Crystal; Symmetry; Case; Method; Remark; top zone-centre optical mode [cm^-1]; experiment
AlBN2; No. 160; +2% biaxial strain in the (0001) plane; PET-OMat-S (machine-learned potential); without LO-TO splitting; 997; -
ordered Ge0.625Si0.375; No. 156; +1.5% biaxial strain in the (0001) plane, other dimensions held; GFN1-xTB (tight binding); without LO-TO splitting; 310; -
ordered Sn0.5Ge0.5O2; No. 65; +1% uniaxial strain along [100]; AM05; without LO-TO splitting; 750; -
AsSbSe3; No. 62; -; PET-OMat-S+D3(BJ) (machine-learned potential); without LO-TO splitting; 238; -
beta-GaS; No. 194; +2% biaxial strain in the (0001) plane; MACE-MPA-0+D3(BJ) (machine-learned potential); without LO-TO splitting; 340; unstrained GaS (layered hexagonal, P63/mmc): highest zone-centre phonon 359 cm⁻¹ (Raman spectroscopy)
ZrBaO3; No. 140; -1.5% uniaxial strain along [001], other dimensions held; DFT-PBEsol; without LO-TO splitting; 814; unstrained ZrBaO3 (cubic perovskite, Pm-3m): highest zone-centre phonon 516 cm⁻¹ (single crystal, infrared reflectivity with Kramers-Kronig analysis)
CuSe2NbO7; No. 63; -; PBE+D3(BJ); without LO-TO splitting; 898; -
CrBiO3; No. 155; -; DFT (r2SCAN); without LO-TO splitting; 618; -
AlNbN2; No. 164; -2.4% biaxial strain in the (0001) plane; MACE-MPA-0 (machine-learned potential); without LO-TO splitting; 694; -
CdBr2; -; sheet, +0.75% biaxial strain in its plane; DFT (r2SCAN); without LO-TO splitting; 177; -
ZnGeN2; No. 156; +1.6% uniaxial strain along [11-20]; DFT (LDA); without LO-TO splitting; 780; unstrained ZnGeN2 (Pna21): highest zone-centre phonon 785.9 cm⁻¹ (single crystal, polarized micro-Raman)
ordered InSb0.75P0.25; No. 215; +1.5% uniaxial strain along [110], other dimensions held; MACE-MPA-0+D3(BJ) (machine-learned potential); without LO-TO splitting; 282; -
PdPtSi; No. 216; -; DFT (r2SCAN); without LO-TO splitting; 323; -
Sn3Mg2O5; No. 119; -; MACE-MPA-0 (machine-learned potential); without LO-TO splitting; 543; -
SnBaO2; No. 99; on the lattice of PbSnO2; rev-vdW-DF2; without LO-TO splitting; 451; -
3C-SiC; F-43m; -1.5% uniaxial strain along [110]; SevenNet-l3i5 (machine-learned potential); without LO-TO splitting; 706; unstrained SiC (3C (zinc blende), F-43m): highest zone-centre phonon 797.5 cm⁻¹ (292 K, FTIR reflectance)
hcp Al; -; +1.5% shear strain between [1-100] and [11-20]; DFT (LDA); without LO-TO splitting; 313; -
HfZrSe4; I-4m2; -3% uniaxial strain along [001]; DFT-PBEsol; without LO-TO splitting; 214; -
ordered InP0.4As0.6; No. 160; -; PET-OMAD-S (machine-learned potential); without LO-TO splitting; 319; -
ZrNCl; -; sheet; WC; without LO-TO splitting; 654; -
ordered CdS0.25Se0.25Te0.5; No. 160; -; Stillinger-Weber (force field); without LO-TO splitting; 343; -
Ge3As4; I-43d; +1.6% biaxial strain in the (001) plane, other dimensions held; SevenNet-l3i5+D3(BJ) (machine-learned potential); without LO-TO splitting; 233; -
Heusler SnCuRh2; -; +3.6% biaxial strain in the (001) plane, other dimensions held; DFT-PBE; without LO-TO splitting; 169; -
ordered Ga0.5Al0.5P0.25As0.75; No. 115; -1% biaxial strain in the (001) plane; DFT-PBEsol; without LO-TO splitting; 425; -